Compound & Symmetry & Case & measured & Functional & Remark & Result \\
\hline
Ca3ZnGe3 & C2/m & - & - & r2SCAN & - & total magnetic moment per atom 0.0 μB per atom \\
AlZnAsSe & R3m, #160 & (11$\bar{2}$0) facet & - & r²SCAN+rVV10 & - & surface formation energy 0.8 J m⁻² \\
zinc iodate (Zn(IO$_{3}$)$_{2}$) & P2$_{1}$, #4 & - & - & r²SCAN+U & - & shear elastic modulus 20 GPa; elastic modulus (E) 50 GPa \\
Ti$_{10}$Si$_{3}$As$_{3}$ & P$\bar{6}$2m, #189 & - & - & phonons alone in r²SCAN, at 300 K & - & mean free path of conduction electrons at 300 K with the r2SCAN meta-GGA 3.0 nm \\
Co$_{4}$Zr$_{3}$Ge$_{2}$Si$_{2}$ & Immm, #71 & gap: HSE06 & - & PBEsol, with independent particles & - & thickness for OD 3 at 193 nm 44 nm; film RI at 193 nm 2.01; film k at 193 nm 2.39 \\
Mn5Ga2Si & Cmcm & (201) surface & - & r2SCAN & - & work function 4.0 eV \\
Nb$_{2}$ZrC$_{2}$ & R$\bar{3}$m, #166 & spin-orbit: if heavy & - & r²SCAN with the coupling to phonons & - & Sommerfeld constant from r2SCAN with any spin-orbit coupling correction included 3.28 mJ/(mol K²) \\
PtSbTe & P2$_{1}$3, #198 & - & - & r²SCAN+rVV10 & - & spin polarization of the current (negative for minority spin) 0.00 %; RMS Fermi velocity v$_{F}$,rms 6.06 10⁵ m/s; minimum plasma frequency over all directions 4.03 eV; resistivity–MFP product 19.0 10⁻¹⁶ Ω m²; best-axis ρλ product 19.0 10⁻¹⁶ Ω m²; (ρλ)_max (worst axis) 19.0 10⁻¹⁶ Ω m² \\
SnLa$_{2}$O$_{2}$ & I4/mmm, #139 & - & - & r²SCAN+rVV10 & - & E$_{f}$ -2.8 eV/atom \\
Ga$_{7}$Li$_{2}$ & Cm, #8 & - & - & r2SCAN & - & total magnetic moment per atom 0.0 μB per atom \\
NbSe5 & C2/m & (010) surface & - & r²SCAN+rVV10 & - & IP 5.0 eV \\
HfCa$_{6}$O$_{8}$ & Fm$\bar{3}$m, #225 & - & - & Boltzmann equation in r²SCAN & - & Wigner coherence term as a fraction of the total lattice thermal conductivity at 300 K (r2SCAN, Boltzmann transport) 4.75 %; κ$_{ph}$ anisotropy ratio (max/min, 300 K, r2SCAN-BTE) 1.00; smallest principal value of the lattice thermal conductivity tensor at 300 K from the Boltzmann transport equation with r²SCAN 7.53 W/m-K; mean ratio of phonon line width to phonon frequency at 300 K (DFT-BTE, r2SCAN) 1.76 %; BTE-calculated mean phonon thermal conductivity κ$_{ph}$ at 300 K using the r²SCAN functional 7.53 W/m-K; r²SCAN κ$_{l}$,avg at T = 300 K and grain size d = 20 nm 2.81 W/m-K \\
Sc$_{2}$Ba$_{2}$O$_{5}$ & Pbam, #55 & temperature: 300 & - & HSE06 & - & lattice thermal conductivity along the c axis at 300 K (BTE, HSE06) 3.54 W/m-K \\
Ti4MoTe4 & I4/m & - & - & PBEsol & - & E$_{f}$ -0.7 eV/atom \\
Rb2MoO4 & C2/m & - & volume 20.24 Å³/atom (diffraction) & r2SCAN & - & V/N 20 Å³ per atom \\
MgAuIn & F-43m & - & - & r2SCAN & - & RMS Fermi velocity v$_{F}$,rms 11.49 10⁵ m/s; Drude plasma frequency for E ∥ a 7.66 eV; plasma frequency along the b axis 7.66 eV; plasma frequency ω$_{p}$ along c 7.66 eV \\
MgLaSi$_{2}$ & I4$_{1}$/amd, #141 & - & - & r²SCAN+rVV10 & - & E$_{f}$ -0.6 eV/atom \\
h-boron nitride & - & (0001) facet & - & r²SCAN+rVV10 & - & surface formation energy 0.2 J m⁻² \\
ZnNdSbO & P4/nmm, #129 & - & - & HSEsol & - & ε$_{∞}$ 9.95; frequency of the lowest Γ-point optical mode 57 cm-1; max. Gamma-point phonon frequency (incl. LO/TO splitting) 521 cm-1 \\
InCo$_{2}$Sc$_{6}$ & Immm, #71 & - & - & r2SCAN & - & width of the energy window where the principal components of Re ε differ in sign 0.00 eV; C*$_{ab}$ 3; CIELAB lightness 78; color coordinate a* 0.00; CIELAB b* 3; smallest eigenvalue of the plasma frequency tensor 1.48 eV \\
Mg2CdZnO4 & I-42m & - & - & HSE06 & - & computed smallest valence-to-conduction band separation at the same k-point 2.99 eV \\
Nb3SbTe3 & P63/m & - & - & r²SCAN, intrinsic part, bands filled at 300 K & - & σ$_{SH}$ (r2SCAN, spin ∥ spin current) 195 ħ/e S/cm; r2SCAN SHC -124 ħ/e S/cm \\
Y2ReTc3 & P63/mmc & - & - & r2SCAN & - & D$_{calc}$ 9.90 g/cm3; signed distance to the hull of all other phases (positive above) 10 meV per atom; cohesive energy (E$_{coh}$) 5.94 eV/atom; density of states at the Fermi level 1.05 per eV per atom \\
Bi$_{4}$Pt$_{3}$Ce$_{3}$ & I$\bar{4}$3d, #220 & - & - & r2SCAN & - & phonon MFP at 50% of cumulative κ$_{L}$ at 300 K from the Boltzmann transport equation with r2SCAN 31.5 nm; r2SCAN BTE 4ph share of heat-carrying phonon scattering at T = 300 K 6.2 % \\
ZnCd$_{2}$Te$_{3}$ & Cc, #9 & temperature: 900, bands: hse06, carriers: holes, doping: 19 & - & r²SCAN's bands fitted to HSE06's (without spin-orbit coupling) & - & input band gap at the HSE06 level 1.76 eV \\
Ag$_{3}$GeTe$_{4}$ & I$\bar{4}$2m, #121 & - & - & r²SCAN+rVV10 & - & total magnetic moment per atom 0.0 μB per atom \\
SnCoZr & P$\bar{6}$2m, #189 & - & - & r2SCAN & - & incompressibility 141 GPa \\
La$_{3}$Sb$_{2}$O & Pnma, #62 & - & - & r²SCAN+rVV10 & the magnetic order is undecided & total magnetic moment per atom 0.0 μB per atom \\
fluorite-type nickel disilicide & - & - & - & isotropic Eliashberg theory in r²SCAN & - & superconducting critical temperature T$_{c}$ (isotropic Migdal–Eliashberg, r2SCAN, with any spin–orbit coupling correction) 0.0 K \\
Zr$_{8}$C$_{3}$N$_{4}$ & C2/m, #12 & - & - & r2SCAN & - & r2SCAN product λ⟨ω²⟩ of EPC constant and mean square phonon frequency 604 meV²; logarithmic average phonon frequency ω$_{log}$ 36.3 meV \\
Ag3Al4 & R-3m & - & - & r2SCAN & - & E$_{f}$ 0.0 eV/atom \\
Y2NiMnO6 & P21/c & temperature: 300, mass of: Y, mass: 114.8 & - & Boltzmann equation in the hybrid HSE06, with Y's mass set to 114.8 & without scattering by spins & κ$_{L}$ along b at 300 K (BTE, HSE06, one element's mass modified) 6.57 W/m-K; c-axis κ$_{L}$ at 300 K (HSE06, phonon BTE, one element's mass modified) 7.17 W/m-K \\